{"formula": "LiLuGe2O6", "sg": "P-31c", "case": "compare: mixture", "xc": "LDA", "calculated band gap in LDA [eV]": 4.30}
{"formula": "OsGe4P4", "sg": "P1", "case": "compare: mixture", "xc": "LDA", "calculated band gap in LDA [eV]": 1.03}
{"formula": "Zr5Sb3", "sg": "P63/mcm", "case": "compare: elements", "measured": "band gap 0 eV (a metal, no gap)", "xc": "LDA", "calculated band gap in LDA [eV]": 0.00}
{"formula": "Sc2NbC2", "sg": "P-3m1", "case": "compare: elements", "xc": "LDA", "calculated band gap in LDA [eV]": 0.00}
{"formula": "NaOs2P2", "sg": "I4/mmm", "case": "compare: mixture", "xc": "LDA", "calculated band gap in LDA [eV]": 0.00}
{"formula": "Hf3Os3BeSi2", "sg": "P-62m", "case": "compare: mixture", "xc": "LDA", "calculated band gap in LDA [eV]": 0.00}
{"formula": "Li4Fe2Zr2O9", "sg": "Cmmm", "case": "compare: mixture", "xc": "LDA", "calculated band gap in LDA [eV]": 0.41}
{"formula": "CaAl2O4", "sg": "P21/m", "case": "compare: mixture", "xc": "LDA", "calculated band gap in LDA [eV]": 5.07}
{"formula": "CoB", "sg": "Pnma", "case": "compare: elements", "measured": "band gap 0 eV (a metal, no gap)", "xc": "LDA", "calculated band gap in LDA [eV]": 0.00}
{"formula": "Co2IO6", "sg": "P312", "case": "compare: mixture", "xc": "LDA", "calculated band gap in LDA [eV]": 0.00}
{"formula": "Cs2SrF4", "sg": "I4/mmm", "case": "compare: mixture", "xc": "LDA", "calculated band gap in LDA [eV]": 5.74}
{"formula": "Li3Pd", "sg": "Fm-3m", "case": "compare: elements", "xc": "LDA", "calculated band gap in LDA [eV]": 0.00}
{"formula": "La(CN2)I", "sg": "P21/m", "case": "compare: mixture", "xc": "LDA", "calculated band gap in LDA [eV]": 2.44}
{"formula": "Sr(OH)F·H2O", "sg": "Pmc21", "case": "compare: mixture", "xc": "LDA", "calculated band gap in LDA [eV]": 5.17}
{"formula": "KBaNbO4", "sg": "C2/m", "case": "compare: mixture", "xc": "LDA", "calculated band gap in LDA [eV]": 4.34}
{"formula": "3R-cuprous ferrite", "case": "compare: mixture", "measured": "band gap 1.15 eV (optical)", "xc": "LDA", "calculated band gap in LDA [eV]": 0.00}
{"formula": "K3O(N3)", "sg": "P4/mbm", "case": "compare: mixture", "xc": "LDA", "calculated band gap in LDA [eV]": 0.94}
{"formula": "Sn3Ge2O10", "sg": "P21/c", "case": "compare: mixture", "xc": "LDA", "calculated band gap in LDA [eV]": 1.66}
{"formula": "alpha-platinum dioxide", "sg": "P-3m1", "case": "compare: structure", "measured": "PtO2 (P-3m1): band gap 1.8 eV (nanostructure, quoted from Jin et al.)", "xc": "LDA", "calculated band gap in LDA [eV]": 1.30}
{"formula": "cesium perbromate (CsBrO4)", "sg": "I41/amd", "case": "compare: mixture", "xc": "LDA", "calculated band gap in LDA [eV]": 3.26}
{"formula": "Li7Rh", "sg": "Pmna", "case": "compare: mixture", "xc": "LDA", "calculated band gap in LDA [eV]": 0.00}
{"formula": "ZrSiSb", "sg": "P4/nmm", "case": "compare: mixture", "xc": "LDA", "calculated band gap in LDA [eV]": 0.00}
{"formula": "MgTi2Rh5Pd4", "sg": "Pmm2", "case": "compare: mixture", "xc": "LDA", "calculated band gap in LDA [eV]": 0.00}
{"formula": "Co2TaAl", "sg": "Fm-3m", "case": "compare: mixture", "xc": "LDA", "calculated band gap in LDA [eV]": 0.00}